Q: What does GGA-PBE give for rock-salt SrTe [Fm-3m] (+1% uniaxial strain along [111]) (remark: without LO-TO splitting)?
A: The top zone-centre optical mode is 110 1/cm.

Task: estimate the GGA-PBE result for Re₂Mo₂S₇Se [#156].
Answer: electronic density of states near the Fermi level (within about 0.4 eV) 0.403 states/eV per atom

Task: estimate the LAK result for AlInO₃ [#161].
Answer: m_e* 0.32 mₑ

Task: estimate the GGA-PBEsol result for Cs2PbCdCl6 [P4/mmm] (+0.5% biaxial strain in the (001) plane).
Answer: strain component in the direction normal to (001) -0.204 %

Task: estimate the GGA-PBEsol result for ScIn3O6 [R3] (+0.8% biaxial strain in the (0001) plane) (remark: doubtful).
Answer: reciprocal of the direction-averaged inverse hole effective mass 2.085 mₑ

Task: estimate the rev-vdW-DF2 result for CdGe₂SiTe₅ [#156] (ε_biax = -2.4% in the (0001) plane).
Answer: length of lattice vector a 4.035 Å, unit cell dimension c 17.14 Å, volumetric mass density 6.348 g cm⁻³, average nearest-neighbor distance ⟨d_NN⟩ 2.865 Å, shortest Si–neighbor distance in the first coordination shell 2.750 Å and maximum first-shell bond length around silicon 2.989 Å

Task: estimate the rev-vdW-DF2 result for SnGe3Se4 [Pm] (+1% uniaxial strain along [100]).
Answer: length of lattice vector a 4.481 Å, unit-cell parameter b 3.941 Å, unit cell dimension c 11.16 Å, volumetric mass density 5.498 g cm⁻³, average nearest-neighbor distance ⟨d_NN⟩ 2.616 Å and shortest Sn–neighbor distance in the first coordination shell 2.783 Å

Q: What does GFN1-xTB (tight binding) give for Ti2CN [R-3m] (+3% biaxial strain in the (0001) plane, other dimensions held)?
A: The E_strain is 30.45 meV atom⁻¹ and the average in-plane stress (σ_xx + σ_yy)/2 (tensile > 0) is 15.20 GPa.

Q: What does GGA-PBEsol give for Mn₂SrBaO₆ [#187] (ferromagnetic (0001) planes stacked antiferromagnetically)?
A: The average volume per atom is 12.7 Å³/atom.

Q: What does PET-OMat-S (machine-learned potential) give for kotoite (Mg₃B₂O₆) (ε_biax = -3% in the (010) plane)?
A: The E_strain is 17.95 meV atom⁻¹ and the average in-plane stress (σ_xx + σ_yy)/2 (tensile > 0) is -10.35 GPa.

Q: What does PET-OMat-S (machine-learned potential) give for Zn₄MgSe₃Te₂ [#160]?
A: The lowest optical-branch frequency at the BZ center (negative for an imaginary mode) is 27.28 1/cm.

Task: estimate the r²SCAN result for SnCuAg₂ [#156] (at 2 GPa) (remark: doubtful).
Answer: electronic density of states near the Fermi level (within about 0.4 eV) 0.336 states/eV per atom

Task: estimate the MACE-MPA-0 (machine-learned potential) result for NiPtCo [#44].
Answer: average volume per atom 12.7 Å³/atom

Q: What does GGA-PBEsol give for half-Heusler BiNiSc?
A: The volumetric mass density is 8.844 g cm⁻³, the average nearest-neighbor distance ⟨d_NN⟩ is 2.671 Å, the length of lattice vector a is 6.169 Å and the average distance from the Bi site to its 4 nearest neighbors is 2.671 Å.
Experiment gives it a = 6.182 Å (powder XRD).

Q: What does r²SCAN give for CaHgGeSb2 [P-6m2] (-1.6% biaxial strain in the (0001) plane)?
A: The average volume per atom is 31.2 Å³/atom.

Q: What does r2SCAN+rVV10 give for ordered SnSe₀.₅Te₀.₅ [#31]?
A: The volumetric mass density is 6.172 g cm⁻³, the average nearest-neighbor distance ⟨d_NN⟩ is 2.848 Å, the length of lattice vector a is 4.269 Å, the unit-cell parameter b is 11.84 Å, the unit cell dimension c is 4.726 Å and the average distance from the Sn site to its 3 nearest neighbors is 2.872 Å.

Task: estimate the GGA-PBE result for Ga₃PAs₂ [#186] (ε_biax = +0.8% in the (101̄0) plane).
Answer: reciprocal of the direction-averaged inverse hole effective mass 0.077 mₑ, E_strain 1.337 meV atom⁻¹ and average in-plane stress (σ_xx + σ_yy)/2 (tensile > 0) 1.158 GPa

Task: estimate the LAK result for Si₆GeC₅ [#157] (+3% [112̄0] uniaxial strain).
Answer: calculated minimum vertical band gap 2.263 eV

Task: estimate the HSE06@PBE result for GeSi2O6 [C2] (+1.5% biaxial strain in the (010) plane).
Answer: calculated minimum vertical band gap 6.393 eV

Q: What does GGA-PBEsol give for fluorite-type SrCl2 [Fm-3m] (-1% biaxial strain in the (001) plane)?
A: The calculated minimum vertical band gap is 5.298 eV.
When unstrained SrCl2 (Fm-3m) is measured, the band gap is 7.5 eV.

Task: estimate the MACE-MPA-0 (machine-learned potential) result for AlInCoRu [#99].
Answer: isotropic shear modulus μ (Hill approximation) 71.55 GPa, isotropic Young's modulus in the Voigt–Reuss–Hill (VRH) scheme 184.0 GPa, C11 216.5 GPa, C12 95.59 GPa, C13 115.5 GPa and C33 201.5 GPa

Task: estimate the PBE+D3(BJ) result for VCl3 [R-3] (at 2 GPa).
Answer: (V − V_0)/V_0 -7.489 %

Task: estimate the MS2 result for GaIn₂PAs₂ [#44].
Answer: average volume per atom 25.5 Å³/atom

Task: estimate the GGA-PBE result for NiPd₅Ge₃ [#38] (+1.2% [010] uniaxial strain).
Answer: electronic density of states near the Fermi level (within about 0.2 eV) 0.234 states/eV per atom